Q: What does DFT (PBEsol) give for ordered SnS₁.₇₅Se₀.₂₅ (space group #160) (-1.2% axial strain in the [11-20] direction)?
A: The lattice constant c is 17.93 angstrom, the volumetric mass density is 4.607 g/cm³, the average nearest-neighbor distance is 2.578 angstrom, the smallest first-neighbour distance of selenium is 2.681 angstrom, the maximum distance from Se to its first-shell neighbors is 2.692 angstrom and the mean lateral strain ε_lat is 0.268 %.

Task: estimate the DFT (PBE) result for CoPtAsI (space group #156) (remark: doubtful).
Answer: lattice constant c 6.570 angstrom

Q: What does DFT (PBEsol) give for RuFe₂Pd (space group #123) (-0.8% axial strain in the [100] direction) (remark: doubtful)?
A: The lattice constant c is 5.727 angstrom, the volumetric mass density is 10.25 g/cm³, the average nearest-neighbor distance is 2.549 angstrom, the smallest first-neighbour distance of palladium is 2.590 angstrom, the maximum distance from Pd to its first-shell neighbors is 3.024 angstrom and the mean lateral strain ε_lat is 0.364 %.

Q: What does DFT (PBE) give for EuSnN2 (space group P3m1) (-1% biaxial strain in the (10-10) plane)?
A: The lattice constant c is 5.970 angstrom, the volumetric mass density is 6.803 g/cm³, the average nearest-neighbor distance is 2.166 angstrom, the smallest first-neighbour distance of europium is 2.319 angstrom, the maximum distance from Eu to its first-shell neighbors is 2.503 angstrom and the (10-10) out-of-plane strain is 1.204 %.

Task: estimate the DFT (PBE) result for TiNb₂MoCo₈ (space group #115) (+1% (100) biaxial strain).
Answer: lattice constant c 6.744 angstrom, volumetric mass density 8.824 g/cm³, average nearest-neighbor distance 2.483 angstrom, smallest first-neighbour distance of niobium 2.733 angstrom, maximum distance from Nb to its first-shell neighbors 2.951 angstrom and (100) out-of-plane strain -0.751 %

Task: estimate the PBE+D3(BJ) result for K₂CaH₂Cl₂ (space group #123) (remark: doubtful).
Answer: lattice constant c 9.327 angstrom

Task: estimate the DFT (PBEsol) result for KPtS₆I (space group #149) (+0.75% (10-10) biaxial strain).
Answer: lattice constant c 7.451 angstrom, volumetric mass density 3.768 g/cm³, average nearest-neighbor distance 2.458 angstrom, smallest first-neighbour distance of platinum 2.346 angstrom, maximum distance from Pt to its first-shell neighbors 2.349 angstrom and (10-10) out-of-plane strain -0.618 %

Q: What does DFT (PBEsol) give for CdCoO₃ (space group #123) (starting from the P4/mbm structure) (remark: doubtful)?
A: The lattice constant c is 3.952 angstrom.

Task: estimate the DFT (r2SCAN) result for LaYCu₂Sb₄ (space group #99) (+1.2% axial strain in the [100] direction).
Answer: lattice constant c 10.24 angstrom, volumetric mass density 7.254 g/cm³, average nearest-neighbor distance 2.902 angstrom, smallest first-neighbour distance of yttrium 3.210 angstrom, maximum distance from Y to its first-shell neighbors 3.307 angstrom and mean lateral strain ε_lat -0.407 %

Task: estimate the DFT (r2SCAN) result for chalcopyrite CdGeP2 (space group I-42d) (-1.5% uniaxial strain along [100]).
Answer: lattice constant c 10.90 angstrom, volumetric mass density 4.585 g/cm³, average nearest-neighbor distance 2.389 angstrom, smallest first-neighbour distance of cadmium 2.558 angstrom, maximum distance from Cd to its first-shell neighbors 2.560 angstrom and mean lateral strain ε_lat 0.525 %
In the lab, unstrained CdGeP2 (I-42d) shows a = 5.741, c = 10.775 Å. In the lab, unstrained CdGeP2 (chalcopyrite, I-42d) shows a density of 4.48 g/cm³.

Task: estimate the DFT (PBEsol) result for ZrSnSe₄ (space group #82) (+1.5% (110) biaxial strain).
Answer: lattice constant c 11.08 angstrom, volumetric mass density 4.749 g/cm³, average nearest-neighbor distance 2.539 angstrom, smallest first-neighbour distance of tin 2.553 angstrom, maximum distance from Sn to its first-shell neighbors 2.556 angstrom and (110) out-of-plane strain -1.259 %

Task: estimate the DFT (PBEsol) result for Ga2PAs (space group P3m1) (-1% biaxial strain in the (10-10) plane).
Answer: lattice constant c 6.381 angstrom, volumetric mass density 4.846 g/cm³, average nearest-neighbor distance 2.367 angstrom, smallest first-neighbour distance of gallium 2.347 angstrom, maximum distance from Ga to its first-shell neighbors 2.436 angstrom and (10-10) out-of-plane strain 0.577 %

Q: What does DFT (PBE) give for AlIn3O6 (space group R3) (-2% biaxial strain in the (10-10) plane)?
A: The lattice constant c is 13.98 angstrom, the volumetric mass density is 6.639 g/cm³, the average nearest-neighbor distance is 1.995 angstrom, the smallest first-neighbour distance of indium is 2.102 angstrom, the maximum distance from In to its first-shell neighbors is 2.326 angstrom and the (10-10) out-of-plane strain is 1.702 %.

Task: estimate the DFT (PBEsol) result for SiO₂ (space group #141) (+1.5% (100) biaxial strain).
Answer: lattice constant c 8.598 angstrom, volumetric mass density 3.761 g/cm³, average nearest-neighbor distance 1.771 angstrom, smallest first-neighbour distance of silicon 1.767 angstrom, maximum distance from Si to its first-shell neighbors 1.813 angstrom and (100) out-of-plane strain -0.774 %
Experiment gives unstrained SiO2 (crystalline silica) a density of 2.66 g/cm³.

Task: estimate the DFT (PBE) result for Fe₂NiNO (space group #107) (-2.4% (100) biaxial strain).
Answer: lattice constant c 12.79 angstrom, volumetric mass density 6.668 g/cm³, average nearest-neighbor distance 1.917 angstrom, smallest first-neighbour distance of iron 1.982 angstrom, maximum distance from Fe to its first-shell neighbors 2.079 angstrom and (100) out-of-plane strain 2.409 %

Task: estimate the DFT (PBEsol) result for GeSnSbCl (space group #38) (remark: doubtful).
Answer: lattice constant c 12.73 angstrom